DFT results

monoclinic potassium disilicate in Cc by MS2 => formation energy from the elements -2.56 eV per atom [measured: formation enthalpy -2508.7 kJ/mol (monoclinic, 298 K)]
B2 YCu by revTPSS => formation energy from the elements -0.18 eV per atom [measured: formation enthalpy -39 kJ/mol]